TiTaRu2 in Fm-3m by DFT-r2SCAN → lowest zone-center optical phonon frequency (negative if imaginary) 165.5 cm⁻¹
ordered Hf0.75Zr0.25O2 in P1, triclinic by DFT-r2SCAN → harmonic average of the effective mass of holes over crystal directions 1.889 m_e
ordered NbAs0.25P0.75 in Cm, monoclinic, (100) plane strained biaxially by +1.6% by DFT-PBE (remark: doubtful) → density of states N(E) averaged over approximately E_F ± 0.2 eV 0.160 states/eV per atom
CdPbS2 in P3m1, trigonal by DFT-PBEsol → average electron effective mass 0.39 m_e
SnSiO4 in Pmmm, at 10 GPa by rigid-ion Morse (force field) → average volume per atom 9.8 Å^3/atom
B1 MgS by DFT-PBEsol → B_0 79 GPa [measured: bulk modulus 78.9 GPa (powder, high-pressure equation of state)]
ordered In0.5Ga0.5S, nanosheet, in the InGaSe2 lattice by DFT (LDA) → ionization potential 6.27 eV
CaS2 in I4/mmm, tetragonal by DFT (LDA) → average electron effective mass 0.54 m_e
FeCoNi2 in Pmm2, +0.5% uniaxial strain along [001] by MEAM (force field) → strain-induced change in total energy 0.157 meV per atom, uniaxial tensile stress (negative in compression) 0.894 GPa
cubic BaTiO3 in Pm-3m, +0.5% uniaxial strain along [110] by DFT (LDA) → theoretical band gap 1.73 eV [measured: unstrained BaTiO3 (Pm-3m): band gap 3.41 eV (thermal gap from high-temperature equilibrium conductivity (above 600 C), conductivity minimum vs PO2)]
Ba2Te4Zr in I4/mmm, tetragonal by PET-OMat-S (machine-learned potential) → B_0 36 GPa
cubic O3PbZr by DFT-PBE (remark: doubtful) → mean nearest-neighbour (NN) spacing 2.267 Å, mean distance between the zirconium site and the 6 closest atoms 2.094 Å
NbOSe, nanosheet by DFT-PBE → density of states N(E) averaged over approximately E_F ± 0.2 eV 1.215 states/eV per atom
GaLiO4Si in C2/m, monoclinic, at 8 GPa by PBE0@PBE → theoretical minimum direct band gap 6.684 eV
Co2InSb in P-6m2, hexagonal by vdW-DF-cx → average volume per atom 17.0 Å^3/atom
PtS6Sn2 in P-3m1, trigonal by DFT (LDA) (remark: without LO-TO splitting) → highest Γ-point phonon frequency 354 cm⁻¹